First-principles data

1. cubic TiRu₃ in Pm3̄m: rSCAN volume per atom 14.0 A^3/atom
2. trigonal Sc₄Ga₂CN in P3̄m1: DFT (PBEsol) volume per atom 16.1 A^3/atom
3. tetragonal Ta₄N₃ in I4/mmm: hybrid DFT (HSE06) volume per atom 11.7 A^3/atom
4. orthorhombic GaAl₃As₃Sb in Pmm2: DFT (r2SCAN) volume per atom 24.4 A^3/atom
5. monoclinic CaV₂O₆ in C2/m: DFT (LDA) volume per atom 13.1 A^3/atom
6. KCuTe in Cmcm: HSE03 (remark: doubtful: it relaxed to a cell whose proportions differ from the given one's by over 8%) volume per atom 43.9 A^3/atom; vs measured: KCuTe (P63/mmc): volume 28.57 Å³/atom (diffraction)
7. LaYCN2O2 in P3m1: r2SCAN+rVV10 volume per atom 15.2 A^3/atom
8. tetragonal Zr₂Ni₂AlSb in I4̄2d: r2SCAN+rVV10 volume per atom 18.1 A^3/atom
9. cubic MgLaScCd in F4̄3m: HSE03 volume per atom 26.9 A^3/atom
10. TiNbMoCu5 in P4/mmm: HSEsol volume per atom 13.2 A^3/atom
11. orthorhombic Cu₂O₃ in Fdd2: PBEsol+U+D3 volume per atom 9.5 A^3/atom
12. tetragonal MgCuZn₂ in I4̄m2: DFT (PBEsol) volume per atom 14.2 A^3/atom
13. trigonal In₂Al₂PSb₃ in P3m1: optB88-vdW volume per atom 30.5 A^3/atom
14. trigonal In₆N₅As in P31m: SevenNet-0+D3(BJ) (machine-learned potential) volume per atom 17.4 A^3/atom
15. rhombohedral In₂Al₂AsBi₃ in R3m: DFT (PBEsol) volume per atom 32.4 A^3/atom
16. tetragonal SrYPb₄ in I4̄m2: DFT (PBEsol) volume per atom 32.3 A^3/atom
17. cubic Hf₂AgGa in Fm3̄m: PET-MAD-S 1.6 (machine-learned potential) volume per atom 18.8 A^3/atom
18. ZrAgZnIn in Cmm2: MACE-MPA-0 (machine-learned potential) volume per atom 19.2 A^3/atom
19. monoclinic CaZn₂PBr₃ in Pm: DFT (LDA) volume per atom 25.4 A^3/atom
20. tetragonal Ga₂AlP₃ in I4̄m2, at 1.5 GPa: PET-OMat-S+D3(BJ) (machine-learned potential) volume per atom 19.9 A^3/atom
21. NaLa2InTe4 in P2/m: hybrid DFT (HSE06) volume per atom 36.4 A^3/atom
22. orthorhombic TlBiO₄ in Cmmm: r2SCAN+rVV10 (remark: doubtful: the cells may differ in a second way, such as a distortion that only some of them made, so their differences needn't come from the stated change) volume per atom 14.1 A^3/atom
23. Ta5NbN6 in I4/mmm: PET-OMAD-S (machine-learned potential) volume per atom 12.4 A^3/atom
24. orthorhombic ordered Ge₀.₂₅Si₀.₇₅ in Pmmn: hybrid DFT (HSE06) volume per atom 20.7 A^3/atom